Calculated properties

PdGdKO₃ [C2/m]
functional: PBE+U
lattice parameter a: 13.15 angstrom
b: 3.929 angstrom
c-axis length: 7.519 angstrom
∠(a, c) of the conventional cell: 104.5 degrees
lab value: a = 13.021, b = 3.91, c = 7.321 Å (294 K, X-ray diffraction, on the paper's own axes)

NbFeCa₂O₆ [P2₁/m]
functional: PBE+U
lattice parameter a: 5.478 angstrom
b: 7.814 angstrom
c-axis length: 5.659 angstrom
∠(a, c) of the conventional cell: 90.20 degrees

YCrO4 [I41/a], +2% biaxial strain in the (001) plane
functional: GGA-PBE
lattice parameter a: 5.140 angstrom
c-axis length: 11.13 angstrom
volumetric mass density: 4.629 g/cc
average nearest-neighbor distance: 1.840 angstrom
d_min(Y–first shell): 2.401 angstrom
distance from Y to its farthest first-shell neighbor: 2.402 angstrom
lab value: unstrained YCrO4 (I41/a): a = 5, c = 11.259 Å (synchrotron powder XRD)

NbSi₆C₇ [R3m], under biaxial strain of +2% in the (0001) plane
functional: r²SCAN
lattice parameter a: 3.176 angstrom
c-axis length: 54.18 angstrom
volumetric mass density: 3.637 g/cc
average nearest-neighbor distance: 1.910 angstrom
d_min(Si–first shell): 1.885 angstrom
distance from Si to its farthest first-shell neighbor: 1.931 angstrom

GaIn₃P₄ [Cm], under biaxial strain of +0.75% in the (001) plane
functional: GGA-PBE
lattice parameter a: 15.43 angstrom
b: 4.155 angstrom
c-axis length: 7.131 angstrom
volumetric mass density: 4.429 g/cc
average nearest-neighbor distance: 2.492 angstrom
d_min(P–first shell): 2.425 angstrom

TlAuAsCl [P3m1], at a pressure of 1 GPa
functional: rev-vdW-DF2
lattice parameter a: 4.269 angstrom
c-axis length: 7.554 angstrom
volumetric mass density: 7.127 g/cc
average nearest-neighbor distance: 2.668 angstrom
d_min(Cl–first shell): 2.870 angstrom
distance from Cl to its farthest first-shell neighbor: 2.870 angstrom

TiW [Cmmm]
functional: GGA-PBE
lattice parameter a: 3.173 angstrom
b: 4.550 angstrom
c-axis length: 4.485 angstrom
volumetric mass density: 11.88 g/cc
average nearest-neighbor distance: 2.747 angstrom
d_min(W–first shell): 2.747 angstrom

ZrHfSrBaO₆ [P2/m], at a pressure of 6 GPa
functional: r²SCAN
lattice parameter a: 5.782 angstrom
b: 4.141 angstrom
c-axis length: 5.785 angstrom
volumetric mass density: 7.080 g/cc
average nearest-neighbor distance: 2.191 angstrom
d_min(O–first shell): 2.050 angstrom

Sn₄CoZr₂ [Cmcm]
functional: GGA-PBE
lattice parameter a: 4.227 angstrom
b: 33.45 angstrom
c-axis length: 4.230 angstrom

Sn₂OF₂ [C2/m]
functional: rev-vdW-DF2
lattice parameter a: 9.210 angstrom
b: 7.906 angstrom
c-axis length: 5.180 angstrom
volumetric mass density: 5.183 g/cc
average nearest-neighbor distance: 2.136 angstrom
∠(a, c) of the conventional cell: 98.06 degrees
lab value: a = 9.296, b = 8.076, c = 5.074 Å (diffraction structure determination, on the paper's own axes), density = 5.11 g/cm³ (single crystal, measured density)

InCdNb₆ [Pm3̄]
functional: GGA-PBEsol
lattice parameter a: 5.240 angstrom
volumetric mass density: 9.055 g/cc
average nearest-neighbor distance: 2.687 angstrom

SmTe [Fm-3m]
functional: DFT-LDA
lattice parameter a: 6.269 angstrom
volumetric mass density: 7.493 g/cc
average nearest-neighbor distance: 3.135 angstrom
minimum Sm–neighbor distance d_min: 3.135 angstrom
lab value: a = 6.593 Å (NaCl type, powder, 300 K, X-ray diffraction), density = 6.4391 g/cm³ (NaCl type, powder, 300 K, X-ray diffraction)

PbCu₂PAs [P4mm]
functional: GGA-PBEsol
lattice parameter a: 3.714 angstrom
c-axis length: 7.348 angstrom
volumetric mass density: 7.212 g/cc
average nearest-neighbor distance: 2.496 angstrom

TaFeCaPbO₆ [F4̄3m], at a pressure of 12 GPa
functional: GGA-PBE
remark: doubtful
lattice parameter a: 7.669 angstrom
volumetric mass density: 8.541 g/cc
average nearest-neighbor distance: 2.049 angstrom
d_min(O–first shell): 1.873 angstrom
distance from O to its farthest first-shell neighbor: 1.962 angstrom
ΔV/V0: -5.654 %

Cr₂Pb₃O₇ [Cmc2₁]
functional: PBE+U
lattice parameter a: 23.77 angstrom
b: 5.357 angstrom
c-axis length: 5.433 angstrom

Zr2PtNiSn2 [R3m]
functional: GGA-PBE
lattice parameter a: 4.444 angstrom
c-axis length: 21.77 angstrom
volumetric mass density: 9.012 g/cc
average nearest-neighbor distance: 2.680 angstrom

CdAu₂Ni₂Ge [P6̄m2]
functional: GGA-PBE
lattice parameter a: 4.405 angstrom
c-axis length: 5.561 angstrom
volumetric mass density: 12.38 g/cc
average nearest-neighbor distance: 2.619 angstrom

D023 TlPd₃
functional: GGA-PBEsol
lattice parameter a: 4.101 angstrom
c-axis length: 15.33 angstrom
volumetric mass density: 13.49 g/cc
average nearest-neighbor distance: 2.803 angstrom
d_min(Pd–first shell): 2.799 angstrom
distance from Pd to its farthest first-shell neighbor: 2.900 angstrom
lab value: a = 4.117, c = 15.274 Å (D023)

L10 ZnNi, [110] axis strained uniaxially by +0.5%
functional: GGA-PBE
lattice parameter a: 2.723 angstrom
c-axis length: 3.267 angstrom
volumetric mass density: 8.504 g/cc
average nearest-neighbor distance: 2.522 angstrom
d_min(Zn–first shell): 2.522 angstrom
distance from Zn to its farthest first-shell neighbor: 2.723 angstrom
lab value: unstrained ZnNi (tetragonal, P4/mmm): a = 2.751, c = 3.211 Å

GaCuS₂ [P3m1], under biaxial strain of -3% in the (0001) plane
functional: GGA-PBEsol
lattice parameter a: 3.614 angstrom
c-axis length: 6.249 angstrom
volumetric mass density: 4.637 g/cc
lab value: unstrained GaCuS2 (chalcopyrite, I-42d): density = 4.29 g/cm³

MoRuN₂ [R3̄m], at a pressure of 6 GPa
functional: r²SCAN
lattice parameter a: 3.169 angstrom
c-axis length: 13.40 angstrom
volumetric mass density: 9.615 g/cc
average nearest-neighbor distance: 2.136 angstrom
d_min(Ru–first shell): 2.127 angstrom
distance from Ru to its farthest first-shell neighbor: 2.127 angstrom

YLaSiGeO7 [P1], +2.4% biaxial strain in the (010) plane
functional: GGA-PBEsol
lattice parameter a: 4.937 angstrom
b: 5.684 angstrom
c-axis length: 5.992 angstrom
volumetric mass density: 4.593 g/cc
average nearest-neighbor distance: 1.805 angstrom
d_min(La–first shell): 2.367 angstrom

Re₂CrZr₂B₆ [C2/c]
functional: GGA-PBE
lattice parameter a: 6.637 angstrom
b: 10.24 angstrom
c-axis length: 7.175 angstrom
∠(a, c) of the conventional cell: 91.20 degrees

Sn2PtS3Se3, sheet
functional: GGA-PBE
lattice parameter a: 3.738 angstrom
b: 19.32 angstrom
average nearest-neighbor distance: 2.540 angstrom
geometric thickness (center to center of the outermost atoms): 3.232 angstrom